- ZrAsSe [P4/nmm], neutral vacancy on the Se sublattice, at the Se-rich extreme: r2SCAN+rVV10 defect formation enthalpy ΔHf 3.22 eV
- ordered In₀.₅Ga₀.₅O [Ima2]: r2SCAN meta-GGA shear modulus G 36 GPa, Young's modulus 91 GPa
- ordered Ba₀.₅Sr₀.₅V₂N₄ [P3̄1m]: HSE06 hybrid DFT calculated minimum direct band gap 2.37 eV
- magnesium tantalum nitride (MgTa₂N₄) [Cmcm]: r2SCAN+rVV10 volume per atom 11.0 Å^3/atom
- calcium europium nitride (CaEuN₂) [C2/m]: r2SCAN+rVV10 formation energy -1.02 eV/atom
- Ba3Ga3SbSi2O14 [P321]: HSE06 hybrid DFT calculated band gap 5.41 eV
- (110)-oriented inverse perovskite Ba₃PbO surface: r2SCAN meta-GGA work function 1.63 eV
- rutile TiO2 [P42/mnm], interstitial Zn: r2SCAN meta-GGA (remark: may include the filling of a band) E_bind (single Zn interstitial) -1.62 eV, voltage on addition of one Zn atom -0.81 V
- magnesium platinum phosphide (MgPtP) [Pnma], NSP calculation: r2SCAN meta-GGA density 8.75 g/cm3, cohesive energy Ec 4.29 eV/atom, total density of states (TDOS) at EF 0.312 per eV per atom
- Sr₃Cu₂Sc₂O₅S₂ [I4/mmm]: r2SCAN meta-GGA formation energy -2.66 eV/atom
- GdNi3AlB [P6/mmm], (10-12) surface: r2SCAN meta-GGA work function 4.11 eV
- VNi₁₅Al₄ intermetallic [R3̄m]: r2SCAN meta-GGA charge-current spin polarization Pj (majority spin positive) 5 %, minimum plasma frequency over all directions 2.22 eV, largest principal value of the plasma frequency tensor 2.64 eV, resistivity × mean free path (ρλ) 19.4 10⁻¹⁶ Ω m², ρλ figure of merit along the optimum axis 17.4 10⁻¹⁶ Ω m², resistivity × electron MFP, worst axis 25.1 10⁻¹⁶ Ω m²
- ordered In₀.₅Al₀.₅O [R3̄m], Cl in an interstitial position: r2SCAN meta-GGA (remark: with one O atom pushed out of its site) relaxation volume Ω_rel of an interstitial chlorine atom 29.0 Å3
- Ba2YFeO5 [P21/c], ion: Cu, by: interstitial, directions: 1: a search for hops corrected in HSE06 (with a learned potential, which alone relaxed some or all structures) HSE06 migration barrier of interstitial Cu along the lowest-energy path 0.94 eV
- 1T-TiSe₂ [P3̄m1]: vdW-DF-cx calculated band gap 0.00 eV; vs experimental value: band gap = 0.08 eV (1T, normal (undistorted) phase, single crystal, ARPES)
- Mg14ZnAl [P-6m2], (10-10) surface: r2SCAN meta-GGA surface energy σ 0.69 J/m2